Computed values

Sr2LaCr2O7 (I4mm, tetragonal) by PBE+U → maximum atom-resolved spin moment 2.670 μB
tetragonal tungsten disilicide (I4/mmm, tetragonal), +2.4% uniaxial deformation along [110] by revPBE → volume per atom 14.1 A^3/atom [measured: unstrained WSi2 (I4/mmm): volume 13.48 Å³/atom (diffraction)]
zirconium dioxide (P42/nmc, tetragonal), +3% isotropic strain within the (001) plane by PBE0@PBE → calculated direct band gap 6.301 eV [measured: ZrO2 (tetragonal, P42/nmc): smallest direct gap 5.87 eV (film, nanostructure, 5 nm layers in Al2O3 nanolaminate, Al2O3 absorption subtracted, optical transmission and reflection)]
orthorhombic CaCl2 (Pnnm) by PBEsol → compression modulus 21 GPa
ordered PbZr0.5Hf0.5O3 (Pmm2, orthorhombic), uniaxial ε_[001] = +1.6%, ε⊥ = 0 by CHGNet 0.3.0 (machine-learned potential) → energy difference ΔE with respect to the unstrained lattice 1.369 meV per atom, σ_uniaxial (tensile > 0) 1.688 GPa
HfZrNi2Sn2 (R3m) by SCAN → conduction-band effective mass 0.53 m0
Sc3InAlN5 (C2/c) by PET-OMat-S (machine-learned potential) → compression modulus 197 GPa
ScZn2Te3H (P-6m2, hexagonal), at the lattice parameters of ScZn2Te3F by PBEsol → average nearest-neighbour interatomic distance 2.670 angstrom, average distance from the H site to its 3 nearest neighbors 2.270 angstrom
matlockite-type SrFCl, -2.4% isotropic strain within the (001) plane by PBE (remark: doubtful) → directionally averaged hole effective mass (harmonic mean) 1.612 m0
AuGaSSe (Cm, monoclinic), +0.5% isotropic strain within the (001) plane by r2SCAN+D3(BJ) → d_max from Ga to its first coordination shell 2.545 angstrom, out-of-plane strain ε⊥ for the (001) orientation -0.788 %
Na2NiCl4 (I41/amd, tetragonal), moments aligned ferromagnetically by PBEsol (remark: doubtful) → density of states N(E) averaged over approximately EF ± 0.4 eV 0.536 states/eV per atom, spin polarization near EF -99.71 %
Ge2Si (P3m1, trigonal), +1.5% uniaxial deformation along [11-20] by Tersoff (force field) → energy difference ΔE with respect to the unstrained lattice 2.189 meV per atom, σ_uniaxial (tensile > 0) 2.157 GPa